Calculated properties

Within r2SCAN+SOC, Cs2K3NaH4F2 (C2) is found to have a V/N of 23.4 Å^3/atom.
Within PET-OMAD-S (machine-learned potential), BeCdSn2P4 (I-4) is found to have a V/N of 22.1 Å^3/atom.
AlZrTa (Cmme) was studied in DFT (r2SCAN), where its V/N equals 19.0 Å^3/atom.
SnSi2O6 (Ima2) was studied in MACE-MPA-0 (machine-learned potential), where its V/N equals 16.0 Å^3/atom.
Nb4Au (Fmmm) was studied in DFT (r2SCAN), where its V/N equals 17.8 Å^3/atom.
Within DFT-PBEsol, ordered Ge0.75Si0.25 (P-4m2) is found to have a V/N of 22.0 Å^3/atom.
Sc2TiO (Cmmm) was studied in r2SCAN+rVV10, where its V/N equals 16.0 Å^3/atom.
ordered Ta5Mo0.5W0.5 (C2/m) (biaxially strained by -1.5% in the (001) plane) was studied in DFT (r2SCAN), where its V/N equals 17.4 Å^3/atom.
Within DFT (r2SCAN), TaV2SiC4 (P3m1) (biaxially strained by +1% in the (10-10) plane) is found to have a V/N of 11.9 Å^3/atom.
NbAgIn2 (P4/mmm) was studied in DFT (LDA), where its V/N equals 18.3 Å^3/atom.
Nb6IrRh (Pm-3) was studied in DFT (LDA), where its V/N equals 16.4 Å^3/atom.
Experiment gives WSe2 (P63/mmc) at ambient pressure a volume of 20.26 Å³/atom (diffraction). 2H-WSe2 (P63/mmc) (at 4.5 GPa) was studied in DFT (LDA), where its V/N equals 18.2 Å^3/atom.
Within vdW-DF, Ba2Te2SeS (P1) is found to have a V/N of 39.5 Å^3/atom.
Within hybrid DFT (HSE06), TaIrNiZn (I-4m2) is found to have a V/N of 13.9 Å^3/atom.
Sn5Ge2Si3 (R3m) (at 2 GPa) was studied in PET-MAD-S 1.6 (machine-learned potential), where its V/N equals 27.0 Å^3/atom.
When InGaO3 (P63/mmc) is measured, the volume is 11.42 Å³/atom (diffraction). hexagonal InGaO3 (P63/mmc) was studied in PET-OMAD-S (machine-learned potential), where its V/N equals 11.6 Å^3/atom.
Within DFT-PBEsol, AuAsTe4 (C2/m) is found to have a V/N of 26.1 Å^3/atom.
Within DFT (LDA), Cs2KAlCl6 (Fm-3m) is found to have a V/N of 27.3 Å^3/atom.
ordered In0.8Ga0.2Sb (R3m) was studied in DFT (r2SCAN), where its V/N equals 34.0 Å^3/atom.
Within DFT-PBEsol, ordered CaS0.25Se0.75 (Pmmm) is found to have a V/N of 24.5 Å^3/atom.
BaZnIn2Ge (Imm2) was studied in HSE12s, where its V/N equals 26.4 Å^3/atom.
Within PET-MAD-S 1.6 (machine-learned potential), In4AlPSb4 (R3m) is found to have a V/N of 31.9 Å^3/atom.
Within DFT-PBEsol, Ca2OsO6 (P-3) is found to have a V/N of 11.5 Å^3/atom.
Within SevenNet-0 (machine-learned potential), SrSiNb2O8 (C2/m) is found to have a V/N of 15.2 Å^3/atom.